Within r2SCAN+D3(BJ), CeNI (space group P4/nmm) is found to have a lowest q = 0 optical phonon frequency ν_opt (minus sign if imaginary) of 59.04 cm^-1. tetragonal CuAu2AsS4 (space group I-42m) (at the lattice parameters of CuAu2AsSe4) was studied in r2SCAN, where its DOS within ~0.2 eV of EF equals 0.283 states/eV per atom. cubic V3Ir (space group Fm-3m) was studied in LAK, where its computed Eg equals 0.0 eV. In the lab, V3Ir (A15, Pm-3n) shows a band gap of 0 eV (a metal, no gap). Within HSE06, alpha-ZrCr2 is found to have a formation energy of 0.8 eV/atom. Within SG4, orthorhombic SrCaN12 (space group F222) is found to have a V/N of 14 Å3/atom. Ag4Cu4Bi3Sb (space group P-43m) was studied in r2SCAN, where its V/N equals 21 Å3/atom. rhombohedral In3GaAlN5 (space group R3m) was studied in PBEsol, where its second-order elastic constant C33 equals 313.5 GPa, its second-order elastic constant C44 equals 54.68 GPa, its Hill-averaged Poisson ratio equals 0.311, its Vickers hardness predicted by an empirical model equals 9.983 GPa, its polycrystalline P-wave velocity equals 6.215 km s⁻¹ and its speed of sound (shear waves, polycrystal) equals 3.256 km s⁻¹. Within PBEsol, SnZn3SSe3 (space group P3m1) (remark: without LO-TO splitting) is found to have a highest-frequency Γ mode without LO–TO splitting of 277 cm^-1. TaRhPt2 (space group P4/mmm) was studied in PBEsol, where its second-order elastic constant C13 equals 223.8 GPa, its second-order elastic constant C33 equals 437.7 GPa, its second-order elastic constant C44 equals 173.6 GPa, its Hill-averaged Poisson ratio equals 0.292, its polycrystalline P-wave velocity equals 5.111 km s⁻¹ and its speed of sound (shear waves, polycrystal) equals 2.769 km s⁻¹. orthorhombic RuPt5 (space group Cmmm) was studied in PBEsol (remark: without LO-TO splitting), where its highest-frequency Γ mode without LO–TO splitting equals 201 cm^-1. Ta4GaInC2 (space group P-6m2) was studied in PBEsol, where its computed Eg equals 0.0 eV. Within r2SCAN, MoSi2-type Ti2Pd (space group I4/mmm) (-1.5% biaxial strain in the (110) plane) is found to have a DOS within ~0.2 eV of EF of 0.561 states/eV per atom, a Fermi-surface average of vF of 4.590 10⁵ m/s, a strain energy of 5.300 meV atom⁻¹ and a direction-averaged in-plane stress σip (positive for tension) of -3.795 GPa. Within r2SCAN, 8H-ZnS (P = 12 GPa) is found to have a unit cell dimension a of 3.661 Å, a unit-cell parameter c of 23.98 Å, a D_calc of 4.653 g/cc, an avg. NN distance rNN of 2.243 Å, a shortest S–neighbor distance in the first coordination shell of 2.242 Å and a first-shell S bond distance (max.) of 2.247 Å. In the lab, ZnS (8H, P63mc) at ambient pressure shows a = 3.82, c = 24.96 Å. In the lab, ZnS (phase not stated) at ambient pressure shows a density of 4.079 g/cm³ (300 K). Within rSCAN, tetragonal NbRuNiAl (space group I-4m2) (P = 4 GPa) is found to have a DOS within ~0.2 eV of EF of 0.589 states/eV per atom and a Fermi-surface average of vF of 2.454 10⁵ m/s. orthorhombic RuAgO3 (space group Pmmm) was studied in MACE-MPA-0 (machine-learned potential), where its K0 equals 114 GPa. Within rVV10, orthorhombic CuCOBr (space group Pmn21) (remark: without LO-TO splitting) is found to have a highest-frequency Γ mode without LO–TO splitting of 2054 cm^-1. Within TPSS, tetragonal Tl2HgSiSe4 (space group I-42m) ((100)-plane biaxial strain: -1.5%) is found to have a computed Eg of 0.9 eV. Within r2SCAN, tetragonal KInCl4 (space group I-4) (remark: doubtful) is found to have a V/N of 33 Å3/atom. Within PBEsol, high-temperature tetragonal NbPO5 is found to have a V/N of 12 Å3/atom. Measurements on NbPO5 (P4/n) find a volume of 11.97 Å³/atom (diffraction). kotulskite (PdTe) ((0001)-plane biaxial strain: +1%) was studied in PET-OMat-S (machine-learned potential), where its strain energy equals 2.076 meV atom⁻¹ and its direction-averaged in-plane stress σip (positive for tension) equals 1.483 GPa. triclinic InGa2AsNSb (space group P1) was studied in HSE06 (remark: doubtful: it includes the strain energy of another functional's geometry), where its ΔH_mix relative to InGa2As2Sb (Cm) and InGa2N2Sb (Cm) equals 10.66 meV atom⁻¹. WPt2 (space group Immm) (+3% biaxial strain in the (001) plane, other dimensions held) was studied in PBEsol+SOC, where its DOS within ~0.2 eV of EF equals 0.601 states/eV per atom and its Fermi-surface average of vF equals 4.903 10⁵ m/s. orthorhombic SnCGeSi5 (space group Pmm2) was studied in r2SCAN, where its V/N equals 19 Å3/atom. Within PBEsol, tetragonal B5N4Sb (space group I-4) is found to have a K0 of 245 GPa.